chalcopyrite-type NaPN2 by DFT (PBEsol) → cell volume per atom 11 Å³ per atom [measured: volume 10.78 Å³/atom (diffraction)]